{"compound": "NiVP", "space_group": "F-43m, cubic", "system": "(110) surface plane, 3.8-Å-thick slab", "method": "PBE", "net magnetization [μ_B/atom]": 0.7}
{"compound": "Sn3ZrLa2K2O12", "space_group": "I4mm, tetragonal", "method": "r2SCAN+D3(BJ)-ATM", "E_form [eV/atom]": -2.7}
{"compound": "ordered In0.5Ga1.5O3", "space_group": "R3, rhombohedral", "system": "neutral indium on the gallium site (site 2 of 3), 40-atom supercell", "method": "rSCAN", "calculated largest spacing between adjacent energy levels near the Fermi level [eV]": 2.837, "calculated energy gap between occupied and unoccupied states [eV]": 2.837, "observed": "In0.5Ga1.5O3 (alloy): band gap = 4.55 eV (PLD film)"}
{"compound": "Ga6PAs2Sb3", "space_group": "Pm", "system": "neutral Ga vacancy (site 5 of 6), 24-atom cell", "method": "PBE+D3", "calculated energy gap between occupied and unoccupied states [eV]": 0.000}
{"compound": "MoTiSeTe3", "space_group": "P3m1, trigonal", "system": "chlorine dopant on a tellurium site (site 1 of 3), x_Cl = 8.33%", "method": "rev-vdW-DF2", "remark": "doubtful", "unit cell dimension c [Å]": 13.42, "relative change in volume per atom [%]": -2.239}
{"compound": "Ga2CO", "space_group": "R3m, rhombohedral", "system": "(11-20) surface plane, 4.9-Å-thick slab", "method": "PBE", "electron affinity χ [eV]": 4.9}
{"compound": "Si3Ge2Sn", "space_group": "P3m1", "system": "(11-20) surface, 4.0 Å film, hydrogen-capped", "method": "PBEsol", "z_max − z_min of the non-H nuclei in the slab [Å]": 2.145, "minimum interatomic distance excluding H atoms [Å]": 2.345}
{"compound": "MoVN2", "space_group": "P-3m1, trigonal", "system": "neutral vanadium on the molybdenum site, 36-atom supercell", "method": "LDA", "mean density of states in a window of roughly ±0.4 eV centred on E_F [states/eV per atom]": 0.457}
{"compound": "Al3In2B3N8", "space_group": "Pm, monoclinic", "method": "PET-OMAD-S (machine-learned potential)", "average volume per atom [A^3/atom]": 10}
{"compound": "CsSeO4", "space_group": "I41/amd, tetragonal", "method": "PBE", "remark": "doubtful: it includes the strain energy of another functional's geometry", "E_form [eV/atom]": -0.8}
{"compound": "TiSnS3Te", "space_group": "P3m1", "system": "neutral Te interstitial, 24-atom cell, from the pure elements", "method": "PET-OMat-S (machine-learned potential)", "remark": "doubtful: it includes the strain energy of another functional's geometry", "defect formation energy [eV]": 2.8}
{"compound": "Zn10S6TeSe3", "space_group": "P1, triclinic", "method": "PBEsol", "volumetric mass density [g/cc]": 4.813, "average nearest-neighbor distance [Å]": 2.354, "unit-cell edge length a [Å]": 5.510, "b [Å]": 8.705, "unit cell dimension c [Å]": 8.709, "average distance between Se and its 4 nearest neighbours [Å]": 2.439}
{"compound": "Mg6SSe2Te3", "space_group": "Cm, monoclinic", "method": "PBE", "m_h* (harmonic average over directions) [m0]": 0.585}
{"compound": "ordered Hf0.5Ti0.5O2", "space_group": "C2/m, monoclinic", "system": "(110) surface plane, 10.9-Å-thick slab", "method": "PBEsol", "ionisation energy [eV]": 7.3}
{"compound": "AlN", "system": "(10-10) surface plane, 13.5-Å-thick slab", "method": "PBEsol", "ionisation energy [eV]": 5.7, "observed": "AlN (P63mc): ionisation energy = 9.5 eV (air-exposed epitaxial film, unchanged after sputter and anneal, synchrotron ARUPS)"}
{"compound": "PdTh", "space_group": "Pnma, orthorhombic", "method": "PBEsol", "average volume per atom [A^3/atom]": 24, "observed": "volume = 24.25 Å³/atom (diffraction)"}
{"compound": "Ga2In3Al5As10", "space_group": "Pm, monoclinic", "method": "r2SCAN", "effective mass of electrons [m0]": 0.09}
{"compound": "ScYCl2", "space_group": "P2/m, monoclinic", "system": "isolated sheet, 1 ML", "method": "LDA", "work function [eV]": 4.8}
{"compound": "NiCuIn", "space_group": "P3m1", "system": "(11-20) surface, 4.2 Å film", "method": "PBE", "work function [eV]": 4.0}
{"compound": "ordered Hg0.25Zn0.75S", "space_group": "Cm, monoclinic", "system": "(010) surface plane, 5.9-Å-thick slab", "method": "PBE", "γ_surf [J/m2]": 0.3}
{"compound": "rhombohedral Ni3S2", "system": "(10-11) surface plane, 12.2-Å-thick slab", "method": "PBE", "average nearest-neighbor distance [Å]": 2.231, "extent of the slab's atomic coordinates along the surface normal [Å]": 10.23, "shortest interatomic distance d_min [Å]": 2.199}
{"compound": "Zn4NiCu3", "space_group": "I4/mmm, tetragonal", "method": "PET-OMat-S (machine-learned potential)", "remark": "doubtful: the cell and its end members may not have kept one structure", "excess enthalpy over a mechanical mixture of P4/mmm CuZn and P4/mmm NiZn [meV/atom]": -0.546}
{"compound": "ordered AlP0.5As0.5", "space_group": "P3m1, trigonal", "system": "indium dopant on an aluminum site (next to 3 As and 1 P), 1-in-18 replacement", "method": "HSEsol", "calculated largest spacing between adjacent energy levels near the Fermi level [eV]": 2.379, "calculated energy gap between occupied and unoccupied states [eV]": 2.379}
{"compound": "Si2GeC", "space_group": "P3m1, trigonal", "method": "LDA", "volumetric mass density [g/cc]": 3.983, "average nearest-neighbor distance [Å]": 2.018, "average distance between C and its 4 nearest neighbours [Å]": 1.993, "average distance between Ge and its 4 nearest neighbours [Å]": 2.281}
{"compound": "GeSb2Te4", "space_group": "R3m, rhombohedral", "system": "isolated sheet, 1 ML", "method": "LDA", "cleaving energy [J/m2]": 0.4}
{"compound": "ordered Ga0.5In1.5O3", "space_group": "Pm, monoclinic", "method": "HSE06@PBE", "calculated band gap [eV]": 2.4}
{"compound": "MgGeBr6", "space_group": "R3, rhombohedral", "system": "isolated sheet, 1 ML", "method": "PBE+D3(BJ)", "remark": "doubtful", "m_h* (harmonic average over directions) [m0]": 0.962}
{"compound": "ordered Hf0.5Zr0.5Se3", "system": "isolated sheet", "method": "PBEsol", "highest Gamma-point phonon wavenumber of the calculated cell [1/cm]": 286.5, "alloy formation energy referenced to the corresponding ZrSe3 and HfSe3 sheets [meV/atom]": 0.205}
{"compound": "HfTiCN", "space_group": "R3m, rhombohedral", "system": "neutral hafnium vacancy defect, relative to the pure elements, supercell of 28 atoms", "method": "PET-OMat-S (machine-learned potential)", "defect formation energy [eV]": 5.2}
{"compound": "Ti4Ge2Ni5Si", "space_group": "C2, monoclinic", "method": "BLYP", "remark": "doubtful: it includes the strain energy of another functional's geometry", "E_form [eV/atom]": -0.3}
{"compound": "beta-Y2Si2O7", "space_group": "C2/m", "system": "neutral Si vacancy, 33-atom cell, from the pure elements", "method": "SCAN", "remark": "doubtful: it includes the strain energy of another functional's geometry", "defect formation energy [eV]": 15.3}
{"compound": "ZnCdBe2Te2Se2", "space_group": "Cm, monoclinic", "method": "revPBE+D3", "E_form [eV/atom]": -0.4}